First-principles data

We ran GGA-PBEsol on a neutral missing Ni atom in hexagonal intermetallic MgNi (P6₃/mmc, No. 194) (supercell size: 36 atoms) and found that its density of states within about 0.4 eV of the Fermi level is 0.736 states/eV per atom.

We ran DFT-LDA on tetragonal intermetallic BaAuSn₃ (I4mm, No. 107) and found that its density of states within about 0.4 eV of the Fermi level is 0.326 states/eV per atom.

We ran r²SCAN on Li substituting for In in InNbO4 (P2/c) (1 in 8) and found that its substitution energy is 4.2 eV.

When a slab cut parallel to the (101) plane of Mn₂Co₄Ga₂C (manganese cobalt gallium carbide) (thickness: approx. 8 Å, indexing: ordered cell, substitution: Fe for outermost Co) is calculated with HSE, the density of states within about 0.2 eV of the Fermi level is 0.207 states/eV per atom, the spin polarisation near the Fermi level is 4.89 % and the largest spin moment on one atom is 3.556 μB.

Experimentally, Ga2Te5 (I4/m) has a smallest direct gap of 1.36 eV (film, optical absorption corrected for scattering). We ran HSE on Sc substituting for Ga in Ga2Te5 (I4/m) (1 in 8) and found that its computed widest gap near the Fermi level is 1.644 eV and its computed gap between filled and empty levels is 1.644 eV.

We ran r²SCAN on a two-dimensional (2D) nanosheet of Zr₃Se₄Te₂ and found that its electron affinity is 5.0 eV.

When the cubic intermetallic IrRhZnSn (110) surface (F4̄3m, No. 216) (thickness t = 8.8 Å) is calculated with TM, the density of states within about 0.2 eV of the Fermi level is 0.567 states/eV per atom.

We ran r²SCAN on the (10-10) surface of PdNiCu2 (R-3m) (4.5 Å film) and found that its net magnetic moment is 0.2 μB/atom.

We ran GGA-PBEsol on hexagonal intermetallic ZrCu₂Sn (P6₃/mmc, No. 194) (remark: without LO-TO splitting) and found that its highest zone-center phonon frequency is 216 cm-1.

We ran HSE on La2Co2B3C (P1) (remark: doubtful: the average over energy may be far from the value at the Fermi level itself, and can even change the other way) and found that its density of states within about 0.4 eV of the Fermi level is 0.294 states/eV per atom.

When orthorhombic K₂LiP (potassium lithium phosphide) (Cmcm, No. 63) is calculated with MS1, the volume is 28 Å³/atom.

We ran GAM on the orthorhombic Al₃B₂As₅ (100) surface (Imm2, No. 44) (thickness t = 3.7 Å) and found that its electron affinity is 3.8 eV.

We ran HSE on orthorhombic Li₂FeBr₄ (lithium iron bromide) (Cmmm, No. 65) and found that its computed gap between filled and empty levels is 3.327 eV and its largest spin moment on one atom is 3.699 μB.

When a (010) slab of monoclinic CuCd₂GaS₄ (copper cadmium gallium sulfide) (Cm, No. 8) (thickness t = 7.8 Å) is calculated with HSE03, the electron affinity is 3.8 eV.

We ran vdW-DF-C09 on orthorhombic intermetallic Hf₂ScRh₂In₃ (Ama2, No. 40) (remark: doubtful: it includes the strain energy of another functional's geometry) and found that its energy of mixing from Hf3Rh2In3 and Sc3Rh2In3 in the P-62m structure is -3.018 meV/atom.

When a Mg-for-Ir substitution in A15 Cr₃Ir (25% Mg doping) is calculated with r²SCAN, the density of states within about 0.4 eV of the Fermi level is 1.109 states/eV per atom.